Simulation summary

Within DFT-r2SCAN, monoclinic Li3Cr2MoO6 (C2/m, monoclinic) (remark: the magnetic order is undecided) is found to have a largest atom-resolved magnetic moment of 2.32 μB, a magnetization of 0.32 T and a lowest energy among non-FM spin configurations, referenced to FM of -230 meV per magnetic atom.
Within r2SCAN+rVV10, orthorhombic LiVO3 (Pnma, orthorhombic) is found to have a density of 2.67 g/cm³, a formation energy with respect to competing phases of 23 meV per atom and a cohesive energy (E_coh) of 5.55 eV atom⁻¹. As measured, LiVO3 (monoclinic, C2/c) has a density of 3.0005 g/cm³.
LiOH·H2O (Cm) was studied in DFT-HSE06, where its calculated minimum vertical gap between the valence and conduction bands equals 6.55 eV.
Within DFT-PBE, CsCl-type LiPd (Pm-3m) is found to have a calculated E_gap of 0.00 eV.
Within r2SCAN+rVV10, monoclinic As2TeS2 (Cm, monoclinic) is found to have a density of 4.00 g/cm³, a formation energy with respect to competing phases of 79 meV per atom and a cohesive energy (E_coh) of 3.01 eV atom⁻¹.
rhombohedral YOF (R-3m) was studied in DFT-PBE, where its magnetization M equals 0.00 μ_B/atom.
Within PBE0, CsAuBr3 perovskite (I4/mmm, tetragonal) is found to have a cell volume per atom of 37.1 A^3/atom.
post-perovskite Mn2O3 (Cmcm, orthorhombic) was studied in r2SCAN+U, where its cell volume per atom equals 9.5 A^3/atom. When Mn2O3 (Ia-3) is measured, the volume is 10.43 Å³/atom (diffraction).